Simulation summary

formula	space group	functional	remark	result	measured
CaInAl	Pnma, No. 62	r²SCAN	-	flat-surface solar absorptance 42 %; −ε_1/ε_2 at 300 nm 1.12; spectral reflectance at 300 nm 65 %; luminous transmittance in daylight (10 nm film) 15 %	-
barium thorate	Imma, No. 74	r²SCAN	without LO-TO splitting	highest phonon wavenumber at q = 0 (without LO–TO splitting) 692 cm-1	-
NaLuPd6O8	Pm-3, No. 200	r²SCAN	-	mean atomic volume 11.8 Å³/atom	-
Cs2SbI2Cl3	Cm, No. 8	r²SCAN	-	total magnetic moment per atom 0.00 μ_B/atom	-
barium oxide	P63/mmc, No. 194	HSE06	-	calculated bandgap 3.48 eV	BaO (phase not stated): band gap 3.98 eV (2 K, direct, at X)
KInBr2	Pmmn, No. 59	HSE06	-	calculated bandgap 3.20 eV	-
ThCoH5	R32, No. 155	r²SCAN	-	theoretical density 8.02 g/cc; decomposition energy ΔE_d (compound minus competing phases) 15 meV per atom; cohesive energy 3.60 eV atom⁻¹	-
Hf3Zr3TcBi2	P-62m	r²SCAN	-	theoretical density 10.94 g/cc; cohesive energy 5.57 eV atom⁻¹; density of states at the Fermi level 0.844 per eV per atom	-
LaRu2CP	Cmcm	r²SCAN	-	ΔH_f -0.71 eV atom⁻¹	-
Na2AuAs	Cmcm, No. 63	r²SCAN	without LO-TO splitting	highest phonon wavenumber at q = 0 (without LO–TO splitting) 232 cm-1	-
lithium monosilicide	Cmcm, No. 63	r²SCAN	-	theoretical density 1.67 g/cc; cohesive energy 3.24 eV atom⁻¹; density of states at the Fermi level 0.221 per eV per atom	LiSi (I41/a): density 1.852 g/cm³
Hf3Se2S7	P-1, No. 2	HSE06+D3	-	mean atomic volume 20.1 Å³/atom	-
Ti5ON4	Immm, No. 71	r²SCAN	-	theoretical density 5.42 g/cc; decomposition energy ΔE_d (compound minus competing phases) 35 meV per atom; cohesive energy 6.62 eV atom⁻¹; density of states at the Fermi level 0.50 per eV per atom	-
ThPd3	Pm-3m	r²SCAN	-	total magnetic moment per atom 0.00 μ_B/atom	-
holmium orthovanadate	I41/a, No. 88	PBEsol	4f moments left out	total magnetic moment per atom 0.00 μ_B/atom	-
hexagonal InGaO3	-	r²SCAN	-	CBM effective mass 0.23 mₑ	-
YNiAl4	Cmcm	LDA	-	theoretical density 4.31 g/cc; density of states at the Fermi level 0.35 per eV per atom	-
thallium metaborate	P21, No. 4	HSE06	-	calculated bandgap 3.72 eV	-
Si3P2	Imma	r²SCAN	-	theoretical density 2.16 g/cc; cohesive energy 4.26 eV atom⁻¹	-
KSrGeP2	Fmmm, No. 69	r²SCAN	-	mean atomic volume 28.7 Å³/atom	-
SrBeAsP	P21/m	r²SCAN	-	mean atomic volume 20.0 Å³/atom	-
RbBi2F7	Cmmm	r²SCAN	-	mean atomic volume 19.1 Å³/atom	-
Cd2P2Se6	R-3	r2SCAN+rVV10	-	mean atomic volume 24.8 Å³/atom	-
thorium oxysulfide	P4/nmm, No. 129	HSE06	-	mean atomic volume 17.6 Å³/atom	volume 17.66 Å³/atom (diffraction)